First-principles data

Task: estimate the r2SCAN result for Au3GaSb2 (space group I4/mmm) (on the lattice of Au3InSb2).
Answer: electronic density of states near the Fermi level (within about 0.2 eV) 0.400 states/eV per atom

Experiment gives YNbO4 (C2/c) an optical gap of 4.4 eV (at an unstated temperature, from Tauc plots of transmittance, on a single crystal).
Task: estimate the WC result for tetragonal YNbO4 (space group I4_1/a, tetragonal).
Answer: computed E_g (direct) 3.842 eV